First-principles data

Hf2NbV5S12 (space group P1, triclinic), +1.2% biaxial strain parallel to (001) by DFT (PBEsol) → lowest optical phonon at the zone centre (negative if imaginary) 65.47 cm⁻¹
Al2PAs (space group R3m, rhombohedral), (0001) in-plane biaxial strain of +2.25%, no out-of-plane cell relaxation by DFT (PBEsol) → energy relative to the unstrained cell 12.62 meV/atom, mean in-plane stress, positive in tension 3.989 GPa
WNb2Mo3 (space group P4/mmm) by PET-OMAD-S (machine-learned potential) (remark: without LO-TO splitting) → highest zone-center phonon frequency 244 cm⁻¹
TiV2MoO6 (space group R3), +2.4% biaxial strain in the (11-20) plane by MS-B86bl (remark: doubtful) → net magnetic moment 0.20 μB per atom
Pt5Au (space group P4/mmm, tetragonal), P = 15 GPa by r2SCAN meta-GGA → change in volume -5.150 %
CsScS2 (space group R-3m, rhombohedral) by DFT (PBEsol) → lowest optical phonon at the zone centre (negative if imaginary) 72.50 cm⁻¹, mean electronic relative permittivity 6.163, mean lattice thermal conductivity at 300 K 3.887 W/(m K), lattice thermal conductivity across the c axis at 300 K 4.275 W/(m K), lattice thermal conductivity along the c axis at 300 K 3.112 W/(m K), mean lattice thermal conductivity at 300 K with a single isotope of each element 3.895 W/(m K)
Ti2ZrVGe2 (space group P-4m2, tetragonal), (001) in-plane biaxial strain of -1.5%, no out-of-plane cell relaxation by HSEsol → lowest optical phonon at the zone centre (negative if imaginary) 120.5 cm⁻¹
Ba4O3F (space group Pm-3m, cubic) by r2SCAN-L → volume 21.0 Å³ per atom
MgSc2HfN4 (space group P2/m, monoclinic), under uniaxial strain of +2% in the [100] direction by r2SCAN meta-GGA (remark: without LO-TO splitting) → highest zone-center phonon frequency 678 cm⁻¹
MoN2F4 (space group P-1, triclinic), under uniaxial strain of -1.6% in the [100] direction by rVV10 → net magnetic moment 0.29 μB per atom
K2TeBr4I2 (space group I4/m, tetragonal), +3% biaxial strain parallel to (001) by r2SCAN meta-GGA → lattice constant a 7.866 Å, lattice constant c 11.26 Å, density 3.714 g/cm³, mean distance to the nearest neighbour 2.943 Å, shortest distance from Br to its first shell of neighbours 2.729 Å, longest distance from Br to its first shell of neighbours 2.729 Å
dhcp Pd by DFT (PBEsol) → transverse speed of sound in a polycrystal 2.016 km/s, elastic Debye temperature 277.4 K [lab value: Pd (Fm-3m): transverse speed of sound 1932 m/s (polycrystal, 293 K), Debye temperature 275 K (from elastic constants, elastic constants extrapolated to 0 K)]
Ti4MoCo5 (space group P4/mmm, tetragonal) by MS-B86bl → net magnetic moment 0.48 μB per atom
LuRuZn2 (space group I4/mmm, tetragonal) by PET-OMAD-S (machine-learned potential) → volume 15.7 Å³ per atom
KNa2AuO2 (space group Pnnm) by SevenNet-l3i5 (machine-learned potential) → volume 18.9 Å³ per atom [lab value: volume 18.71 Å³/atom (diffraction)]
SnGeSSe3 (space group Pm, monoclinic) by PET-OMAD-S+D3(BJ) (machine-learned potential) → shear modulus (Hill average) 23.79 GPa, Young's modulus (Hill average) 61.15 GPa, highest zone-centre vibration of the computed cell 311.1 cm⁻¹, Poisson's ratio (Hill average) 0.285
La3Y3Bi3Te2Se (space group Cm), at 3 GPa by r2SCAN+SOC → density of states within about 0.4 eV of the Fermi level 0.448 states/eV per atom
TaPt (space group P4/mmm) by r2SCAN meta-GGA → volume 16.1 Å³ per atom
HfCrAg (space group P4/nmm), on the lattice of HfNbAg by MACE-MPA-0 (machine-learned potential) → lowest optical phonon at the zone centre (negative if imaginary) 22.20 cm⁻¹
Ti3AuAl2 (space group P4/mmm, tetragonal) by HSE12 → density of states within about 0.2 eV of the Fermi level 0.559 states/eV per atom
InGaPSb (space group P3m1), -3% biaxial strain in the (0001) plane by PET-OMat-S (machine-learned potential) → volume 27.3 Å³ per atom
InGa3P2As2 (space group R3m, rhombohedral), +1.12% shear deformation between [0001] and [1-100] by MACE-MPA-0 (machine-learned potential) → energy relative to the unstrained cell 0.264 meV/atom, shear stress 0.317 GPa
InTaO4 (space group Cmmm, orthorhombic), cell parameters taken from GaTaO4 by HSE06 hybrid DFT → calculated smallest direct gap 4.539 eV
ZnNi2In (space group P4/mmm, tetragonal) by r2SCAN meta-GGA → lowest optical phonon at the zone centre (negative if imaginary) 117.4 cm⁻¹